Formula & Symmetry & Case & Method & Lowest direct QP gap from one-shot GW starting from r2SCAN [eV] & G₀W₀/r²SCAN gap difference Eg(direct) − Eg(fundamental) [eV] & expt. \\
\hline
CsAsSe₂ & P2₁/c, no. 14 & start: r²SCAN & G0W0 from r2SCAN & 2.90 & 0.00 & - \\
BeAl₂C₂ & P3m1, no. 156 & - & G0W0 from r2SCAN & 4.25 & 1.94 & - \\
ZnAl₂SiN₄ & Pmn2₁, no. 31 & start: r²SCAN & G0W0 from r2SCAN & 5.92 & 0.15 & - \\
Mg₄TeSe₃ & R3̄m, no. 166 & start: r²SCAN & G0W0 from r2SCAN & 2.64 & 0.84 & - \\
Li10Be3O8 & P2/c & start: r²SCAN & G0W0 from r2SCAN & 8.39 & 0.03 & - \\
GeOsSe & Pmn2₁, no. 31 & start: r²SCAN & G0W0 from r2SCAN & 1.24 & 0.22 & - \\
ZnGaAlSiN₄ & Pc, no. 7 & start: r²SCAN & G0W0 from r2SCAN & 5.28 & 0.12 & - \\
Ga₆Te₅Se & Cmc2₁, no. 36 & start: r²SCAN & G0W0 from r2SCAN & 1.63 & 0.11 & - \\
Ga2ZrSe4 & P3m1 & start: r²SCAN & G0W0 from r2SCAN & 2.22 & 0.68 & - \\
Fe₂TiSi & Fm3̄m, no. 225 & start: r²SCAN & G0W0 from r2SCAN & 0.91 & 0.04 & Fe2TiSi (full Heusler L2_1, Fm-3m): band gap 0.4 eV (film, 300 K, optical absorption) \\
MgHf(BO3)2 & R-3 & - & G0W0 from r2SCAN & 8.21 & 0.16 & - \\
KGaO₂ & Pbca, no. 61 & start: r²SCAN & G0W0 from r2SCAN & 6.02 & 0.04 & - \\
Mg3AlTe4 & P2/m & start: r²SCAN & G0W0 from r2SCAN & 3.06 & 0.10 & - \\
RbKF₂ & P6₃/mmc, no. 194 & start: r²SCAN & G0W0 from r2SCAN & 10.12 & 0.00 & - \\
MoTeSe & P-6m2 & start: r²SCAN & G0W0 from r2SCAN & 0.73 & 0.00 & - \\
KScSe₂ & R3̄m, no. 166 & start: r²SCAN & G0W0 from r2SCAN & 3.78 & 0.75 & - \\